First-principles data

Within DFT-r2SCAN, CaNi5Si3 [Cmcm] is found to have a calculated electronic band gap of 0.00 eV.
As measured, Ba2MgWO6 (Fm-3m) has a bulk modulus of 137 GPa (powder, high-pressure equation of state). double perovskite Ba2MgWO6 was studied in DFT-r2SCAN, where its compression modulus equals 136 GPa.
Li11Mn2O7 [P1] was studied in DFT-PBE, where its largest local moment equals 3.37 μ_B, its magnetisation μ0M equals 0.00 T and its energy of the lowest non-ferromagnetic order relative to the ferromagnetic state equals -29 meV per magnetic atom.
Within RPBE against the same structure, AlF3 [Cmmm] (compare: structure) is found to have a ΔE (RPBE) relative to the lower-lying structure in the trial report of 23 meV atom⁻¹.
The (112) surface of LuPd2Si2 [I4/mmm] was studied in DFT-r2SCAN, where its E_vac − EF equals 4.49 eV.
Within r2SCAN+rVV10, RbCoGe2O6 [C2/c] is found to have a mass per unit volume of 5.00 g/cc, a ΔE vs. competing phases of 142 meV atom⁻¹ and a cohesive energy per atom of 4.79 eV atom⁻¹.
KZnSb [P-6m2] was studied in HSEsol, where its calculated electronic band gap equals 1.18 eV.
LaGdCuO4 [I4mm] was studied in DFT-r2SCAN, where its total magnetic moment per atom equals 0.00 μB per atom.
Within DFT-PBE, CsCr5Te8 [C2/m] is found to have a total magnetic moment per atom of 0.21 μB per atom.
Y3SbSe6 [Pm] was studied in r2SCAN+D4, where its E_form equals -1.69 eV atom⁻¹.
Within r2SCAN+U, LiVSiO5 [P21/m] is found to have a mass per unit volume of 3.06 g/cc.
Measurements on BaZnO2 (P3121) find a volume of 17.00 Å³/atom (diffraction). Within DFT-r2SCAN, BaZnO2 [I-42d] is found to have a cell volume per atom of 15.8 Å³/atom.
Within DFT-r2SCAN, 6H-Ba3YRu2O9 is found to have a calculated electronic band gap of 0.68 eV.
Within DFT-HSE06, PrI2Br [Cmcm] (remark: 4f levels left out) is found to have a calculated smallest direct band-gap energy Eg,dir of 3.18 eV.
ordered Cs0.5Rb0.5Au [Fm-3m] was studied in DFT-r2SCAN, where its cell volume per atom equals 36.9 Å³/atom.
Within DFT-r2SCAN, Fe3TiTe4 [P-43m] is found to have a mass per unit volume of 5.53 g/cc, a ΔE vs. competing phases of 112 meV atom⁻¹ and a cohesive energy per atom of 3.73 eV atom⁻¹.
Within DFT-r2SCAN, KNaLaTaO5 [P4/nmm] is found to have a mass per unit volume of 5.51 g/cc, a ΔE vs. competing phases of -22 meV atom⁻¹ and a cohesive energy per atom of 6.11 eV atom⁻¹.
Within PBE+U, CaZnMn2O4 [Cmmm] is found to have a total magnetic moment per atom of 0.00 μB per atom.
Within DFT-r2SCAN, LiBiPoI2 [R3m] is found to have a mass per unit volume of 5.95 g/cc, a ΔE vs. competing phases of 24 meV atom⁻¹ and a cohesive energy per atom of 2.46 eV atom⁻¹.
Within DFT-r2SCAN, Ta3B [Cmcm] is found to have a cell volume per atom of 15.0 Å³/atom.
Rb2SrP4O12 [I-4] was studied in DFT-HSE06, where its cell volume per atom equals 16.1 Å³/atom.
Li4CaEuPb2 [P4/mmm] was studied in r2SCAN+rVV10, where its largest local moment equals 6.90 μ_B, its magnetisation μ0M equals 0.00 T, its abs((N_↑ − N_↓)/(N_↑ + N_↓)) at EF equals 0.0 % and its energy of the lowest non-ferromagnetic order relative to the ferromagnetic state equals -4 meV per magnetic atom.
BaCuBi [P6_3/mmc] was studied in r2SCAN+rVV10, where its elastic shear modulus equals 30 GPa and its modulus of elasticity equals 74 GPa.
Within r2SCAN+U, LiFeNbO4 [Cm] is found to have a cell volume per atom of 11.2 Å³/atom.